{"formula": "CoAl2F9", "sg": "C2/m, No. 12", "xc": "r2SCAN+U shifted to the HSE06 gap", "threshold energy for direct absorption of 1 per micrometer [eV]": 4.17, "computed absorption onset energy minus bandgap [eV]": 0.21, "threshold energy for direct absorption of 10 per micrometer [eV]": 4.69, "α_direct at λ = 589 nm [per μm]": 0.00, "ideal PCE at 0.5 μm absorber thickness (direct transitions only) [%]": 0.0}
{"formula": "MoFe3", "sg": "P4/mmm, No. 123", "xc": "DFT-r2SCAN", "principal component of the electric field gradient at the molybdenum site [×10²¹ V/m²]": 2.66, "η of the EFG at Mo": 0.00, "unsigned quadrupole coupling constant (QCC) of Mo [MHz]": 1.42, "frequency of the uppermost Mo NQR line [MHz]": 0.425}
{"formula": "BeMnSe2", "sg": "I-42d", "xc": "DFT-r2SCAN", "conduction-band effective mass [m_0]": 4.10}
{"formula": "TlInGe2Br8", "sg": "P-1, No. 2", "xc": "r2SCAN+rVV10", "principal component of the electric field gradient at the thallium site [×10²¹ V/m²]": -11.0, "η of the EFG at Tl": 0.42, "principal component of the electric field gradient at the indium site [×10²¹ V/m²]": -11.2, "η of the EFG at In": 0.13, "unsigned quadrupole coupling constant (QCC) of In [MHz]": 210, "frequency of the uppermost In NQR line [MHz]": 34.9}
{"formula": "Mg16Al12S", "sg": "R3m, No. 160", "xc": "DFT-r2SCAN", "Al 3p PDOS per atom integrated over occupied states": 3.0, "normalized first moment of the occupied Al 3p projected density of states about EF [eV]": -3.12, "S 3p PDOS per atom integrated over occupied states": 5.1, "normalized first moment of the occupied S 3p projected density of states about EF [eV]": -3.46}
{"formula": "Hf2Pt2SnGe", "sg": "Pm, No. 6", "xc": "DFT-r2SCAN", "valence-band separation Ev1 − Ev2 [eV]": 0.00}
{"formula": "Ra2EuB6O12", "sg": "R-3, No. 148", "case": "Eu-151 Mossbauer data", "xc": "DFT-r2SCAN", "europium isomer shift referenced to EuF3 [mm/s]": -13.5, "Mössbauer quadrupole coupling of europium [mm/s]": -20.15, "principal component of the electric field gradient at the europium site [×10²¹ V/m²]": -16.0, "η of the EFG at Eu": 0.00}
{"formula": "Cu3Au8Al2", "sg": "C2/m, No. 12", "xc": "DFT-r2SCAN", "average volume per atom [Å3/atom]": 16.7}
{"formula": "Ca3PtSi3", "sg": "C2/m", "xc": "DFT-r2SCAN", "Ca 3d partial density of states at the Fermi level per eV per Ca atom": 0.22, "Pt 5d partial density of states at the Fermi level per eV per Pt atom": 0.25, "Si 3p partial density of states at the Fermi level per eV per Si atom": 0.28}
{"formula": "Rb3Sc2PaTe6", "sg": "C2/m, No. 12", "xc": "r2SCAN+rVV10", "magnitude of the spin contribution to the protactinium magnetic moment in the presence of SOC [μB]": 1.10}
{"formula": "BaIr4Ga6", "sg": "P-6m2, No. 187", "xc": "DFT-r2SCAN", "unscreened Drude ħω_p [eV]": 4.12, "smallest principal Drude plasma energy ħω_p [eV]": 3.12, "energy of the lowest plasmon mode [eV]": 14.49, "plasmonic figure of merit −ε′/ε″ at 633 nm": 0.38, "solar absorptance αs (opaque) [%]": 35, "VLT (10 nm film) [%]": 23}
{"formula": "CoRh3", "sg": "P-6m2, No. 187", "xc": "DFT-r2SCAN", "optical absorption per unit volume of a small spherical particle in water between 400 and 700 nm [μm²/μm³]": 7.8, "optical absorption per unit volume of a small spherical particle in water between 700 and 1350 nm [μm²/μm³]": 2.1}
{"formula": "Ba4GeI4", "sg": "C2/m, No. 12", "xc": "r2SCAN+rVV10", "hole effective mass along the b axis [m_0]": 0.67}
{"formula": "CsCoCl3", "sg": "P63/mmc, No. 194", "xc": "r2SCAN+U+rVV10", "VB1–VB2 splitting in the spin channel of the VBM [eV]": 0.00}
{"formula": "TaV2B4", "sg": "Immm, No. 71", "xc": "DFT-r2SCAN", "remark": "metallic, and in good metals electrons carry most of the heat", "Pugh's ductility index (B/G)": 1.26, "P-wave velocity VP [km s⁻¹]": 8.49, "transverse sound velocity [km s⁻¹]": 5.27, "mean sound velocity vm [km s⁻¹]": 5.81, "ΘD [K]": 829, "minimum lattice thermal conductivity [W/(m·K)]": 2.4}
{"formula": "Pd4CuGaP", "sg": "P4/mmm, No. 123", "xc": "DFT-r2SCAN", "spectral reflectance R(λ) at 450 nm [%]": 53, "spectral reflectance R(λ) at 550 nm [%]": 56, "spectral reflectance R(λ) at 633 nm [%]": 56, "spectral reflectance R(λ) at 650 nm [%]": 56}
{"formula": "Ba2LaAg6", "sg": "P6/mmm, No. 191", "xc": "DFT-r2SCAN", "ε″ (interband, 0.5 eV)": 32, "ε″ (interband, 0.75 eV)": 32, "ε″ (interband, 1 eV)": 28, "ε″ (interband, 1.25 eV)": 22, "ε″ (interband, 1.5 eV)": 16, "ε″ (interband, 2 eV)": 12}
{"formula": "KSb", "sg": "P21/c", "xc": "r2SCAN+rVV10", "first-neighbor distance r(Sb–Sb) [Å]": 2.85, "dNN(K–Sb) [Å]": 3.51}
{"formula": "Pd2Ag5Au5", "sg": "C2/m, No. 12", "xc": "DFT-r2SCAN", "Pd 4d partial density of states at the Fermi level per eV per Pd atom": 0.26, "Ag 4d partial density of states at the Fermi level per eV per Ag atom": 0.047, "Au 5d partial density of states at the Fermi level per eV per Au atom": 0.068}
{"formula": "Mo2CrB2", "sg": "Immm, No. 71", "xc": "DFT-r2SCAN", "spectral reflectance R(λ) at 450 nm [%]": 53, "spectral reflectance R(λ) at 550 nm [%]": 54, "spectral reflectance R(λ) at 633 nm [%]": 55, "spectral reflectance R(λ) at 650 nm [%]": 55}
{"formula": "CsBe2Cl5", "sg": "C2", "xc": "r2SCAN+rVV10 shifted to the HSE06 gap", "threshold energy for direct absorption of 1 per micrometer [eV]": 7.79, "computed absorption onset energy minus bandgap [eV]": 0.41, "threshold energy for direct absorption of 10 per micrometer [eV]": 8.15, "α_direct at λ = 589 nm [per μm]": 0.00, "ideal PCE at 0.5 μm absorber thickness (direct transitions only) [%]": 0.0}
{"formula": "C7H7Cl2CuNO", "sg": "P-1, No. 2", "xc": "r2SCAN+rVV10", "average volume per atom [Å3/atom]": 10.9, "observed": "volume = 11.59 Å³/atom (297 K, diffraction)"}
{"formula": "LaCoPO", "sg": "P4/nmm, No. 129", "xc": "DFT-r2SCAN", "current spin polarization [%]": 43}
{"formula": "RbCd3Cl7", "sg": "C2/m", "xc": "r2SCAN+rVV10", "electron effective mass along b [m_0]": 0.34, "me* at 11° from [10−1] [m_0]": 0.42, "me* at 7° from [101] [m_0]": 0.47}